Computed values

At the Boltzmann equation in PET-OMat, on a structure that the potential relaxed and DFT didn't level, rhombohedral FeAuO₂ in R3̄m (temperature: 300) (remark: without scattering by spins) shows a κph,b (300 K, MLIP + BTE) of 16.83 W m-1 K-1 and a lattice thermal conductivity along the c axis at 300 K (BTE, MLIP) of 34.46 W m-1 K-1. According to Boltzmann equation in PET-OMat, on a structure that the potential relaxed and DFT didn't, cubic GdRu₂Sb in Fm3̄m (temperature: 300) (remark: without scattering by electrons or spins) has a κph,b (300 K, MLIP + BTE) of 8.01 W m-1 K-1 and a lattice thermal conductivity along the c axis at 300 K (BTE, MLIP) of 8.01 W m-1 K-1. At the Boltzmann equation in PET-OMat, on a structure that the potential relaxed and DFT didn't level, MnGe(BO3)2 in R-3 (temperature: 300) (remark: without scattering by spins) shows a κph,b (300 K, MLIP + BTE) of 11.20 W m-1 K-1 and a lattice thermal conductivity along the c axis at 300 K (BTE, MLIP) of 7.84 W m-1 K-1. According to Boltzmann equation in PET-OMat, on a structure that the potential relaxed and DFT didn't, hexagonal DyTaN₂ in P6₃/mmc (temperature: 300) (remark: without scattering by electrons; metallic, and in good metals electrons carry most of the heat; the lattice part leaves out scattering by electrons, so may be too high) has a κph,b (300 K, MLIP + BTE) of 72.71 W m-1 K-1 and a lattice thermal conductivity along the c axis at 300 K (BTE, MLIP) of 26.16 W m-1 K-1. At the Boltzmann equation in PET-OMat, on a structure that the potential relaxed and DFT didn't level, cubic VF₂ in Pa3̄ (temperature: 300) (remark: without scattering by spins) shows a κph,b (300 K, MLIP + BTE) of 13.29 W m-1 K-1 and a lattice thermal conductivity along the c axis at 300 K (BTE, MLIP) of 13.29 W m-1 K-1. According to Boltzmann equation in PET-MAD, on a structure that the potential relaxed and DFT didn't, wurtzite InN in P63mc (temperature: 300) (remark: without scattering by electrons) has a κph,b (300 K, MLIP + BTE) of 103.44 W m-1 K-1 and a lattice thermal conductivity along the c axis at 300 K (BTE, MLIP) of 123.67 W m-1 K-1. In the lab, InN (P63mc) shows a thermal conductivity of 120 W/(m K) (295 K). At the Boltzmann equation in PET-OMat, on a structure that the potential relaxed and DFT didn't level, VO₂(M) (temperature: 300) (remark: without scattering by spins) shows a κph,b (300 K, MLIP + BTE) of 12.95 W m-1 K-1 and a lattice thermal conductivity along the c axis at 300 K (BTE, MLIP) of 16.42 W m-1 K-1. When it is measured, the thermal conductivity is 3.5 W/(m K) (polycrystal, 99% dense, 295 K, laser flash). According to Boltzmann equation in PET-OMat, on a structure that the potential relaxed and DFT didn't, rhombohedral KFe₂SbO₆ in R3̄ (temperature: 300) (remark: without scattering by spins) has a κph,b (300 K, MLIP + BTE) of 5.36 W m-1 K-1 and a lattice thermal conductivity along the c axis at 300 K (BTE, MLIP) of 0.90 W m-1 K-1. According to Boltzmann equation in PET-MAD, on a structure that the potential relaxed and DFT didn't, tetragonal CsAlSn₄Ge in I4̄m2 (temperature: 300) (remark: without scattering by electrons; metallic, and in good metals electrons carry most of the heat; the lattice part leaves out scattering by electrons, so may be too high) has a κph,b (300 K, MLIP + BTE) of 2.52 W m-1 K-1 and a lattice thermal conductivity along the c axis at 300 K (BTE, MLIP) of 2.67 W m-1 K-1. At the Boltzmann equation in PET-OMat, on a structure that the potential relaxed and DFT didn't level, galaxite (MnAl₂O₄) (temperature: 300) (remark: without scattering by spins) shows a κph,b (300 K, MLIP + BTE) of 13.07 W m-1 K-1 and a lattice thermal conductivity along the c axis at 300 K (BTE, MLIP) of 13.07 W m-1 K-1. At the Boltzmann equation in PET-OMat, on a structure that the potential relaxed and DFT didn't level, monoclinic Ni₂(AsO₄)F in Cc (temperature: 300) (remark: without scattering by spins) shows a κph,b (300 K, MLIP + BTE) of 3.91 W m-1 K-1 and a lattice thermal conductivity along the c axis at 300 K (BTE, MLIP) of 3.61 W m-1 K-1. At the Boltzmann equation in PET-MAD, on a structure that the potential relaxed and DFT didn't level, hexagonal ZrO in P6̄2m (temperature: 300) (remark: without scattering by electrons; metallic, and in good metals electrons carry most of the heat; the lattice part leaves out scattering by electrons, so may be too high) shows a κph,b (300 K, MLIP + BTE) of 30.71 W m-1 K-1 and a lattice thermal conductivity along the c axis at 300 K (BTE, MLIP) of 34.28 W m-1 K-1. At the Boltzmann equation in PET-OMat, on a structure that the potential relaxed and DFT didn't level, tetragonal ZnMn₂WN₄ in I4̄ (temperature: 300) (remark: without scattering by spins) shows a κph,b (300 K, MLIP + BTE) of 11.42 W m-1 K-1 and a lattice thermal conductivity along the c axis at 300 K (BTE, MLIP) of 11.24 W m-1 K-1. According to Boltzmann equation in PET-OMat, on a structure that the potential relaxed and DFT didn't, triclinic Ca₂V₅O₁₄ in P1 (temperature: 300) (remark: without scattering by spins) has a κph,b (300 K, MLIP + BTE) of 0.83 W m-1 K-1 and a lattice thermal conductivity along the c axis at 300 K (BTE, MLIP) of 1.42 W m-1 K-1. At the Boltzmann equation in PET-MAD, on a structure that the potential relaxed and DFT didn't level, orthorhombic Be₆B₂S in Immm (temperature: 300, grain: 20) (remark: without scattering by electrons; metallic, and in good metals electrons carry most of the heat; the lattice part leaves out scattering by electrons, so may be too high) shows a κph,b (300 K, MLIP + BTE) of 8.02 W m-1 K-1, a lattice thermal conductivity along the c axis at 300 K (BTE, MLIP) of 9.55 W m-1 K-1 and an average lattice thermal conductivity at 300 K for a grain size of 20 nm (BTE, machine-learning potential) of 4.98 W m-1 K-1. According to Boltzmann equation in PET-OMat, on a structure that the potential relaxed and DFT didn't, hexagonal AlMoO₃ in P6₃/mmc (temperature: 300) (remark: without scattering by spins) has a κph,b (300 K, MLIP + BTE) of 63.66 W m-1 K-1 and a lattice thermal conductivity along the c axis at 300 K (BTE, MLIP) of 38.52 W m-1 K-1. At the Boltzmann equation in PET-OMat, on a structure that the potential relaxed and DFT didn't level, monoclinic Pb₄Bi₃Fe₂Cr₃O₁₆ in C2 (temperature: 300) (remark: without scattering by spins) shows a κph,b (300 K, MLIP + BTE) of 0.93 W m-1 K-1 and a lattice thermal conductivity along the c axis at 300 K (BTE, MLIP) of 0.60 W m-1 K-1. According to Boltzmann equation in PET-OMat, on a structure that the potential relaxed and DFT didn't, rhombohedral Cu₃FeTa₃O₁₂ in R3̄ (temperature: 300) (remark: without scattering by spins) has a κph,b (300 K, MLIP + BTE) of 7.59 W m-1 K-1 and a lattice thermal conductivity along the c axis at 300 K (BTE, MLIP) of 9.21 W m-1 K-1. According to Boltzmann equation in PET-OMat, on a structure that the potential relaxed and DFT didn't, TiO in P-62m (temperature: 300) (remark: without scattering by electrons or spins; metallic, and in good metals electrons carry most of the heat; the lattice part leaves out scattering by electrons, so may be too high) has a κph,b (300 K, MLIP + BTE) of 41.59 W m-1 K-1 and a lattice thermal conductivity along the c axis at 300 K (BTE, MLIP) of 55.35 W m-1 K-1. When TiO (cubic NaCl type, Fm-3m) is measured, the thermal conductivity is 11 W/(m K). According to Boltzmann equation in PET-MAD, on a structure that the potential relaxed and DFT didn't, trigonal LiGaGe₂Si₅As₂ in P3m1 (temperature: 300) (remark: without scattering by electrons) has a κph,b (300 K, MLIP + BTE) of 26.37 W m-1 K-1 and a lattice thermal conductivity along the c axis at 300 K (BTE, MLIP) of 3.91 W m-1 K-1. At the Boltzmann equation in PET-OMat, on a structure that the potential relaxed and DFT didn't level, rhombohedral FeCrO₃ in R3c (temperature: 300) (remark: without scattering by spins) shows a κph,b (300 K, MLIP + BTE) of 19.28 W m-1 K-1 and a lattice thermal conductivity along the c axis at 300 K (BTE, MLIP) of 20.95 W m-1 K-1. At the Boltzmann equation in PET-OMat, on a structure that the potential relaxed and DFT didn't level, Ag2Ni2Mn3FePd2(PO4)6 in C2 (temperature: 300) (remark: without scattering by spins) shows a κph,b (300 K, MLIP + BTE) of 0.95 W m-1 K-1 and a lattice thermal conductivity along the c axis at 300 K (BTE, MLIP) of 1.10 W m-1 K-1.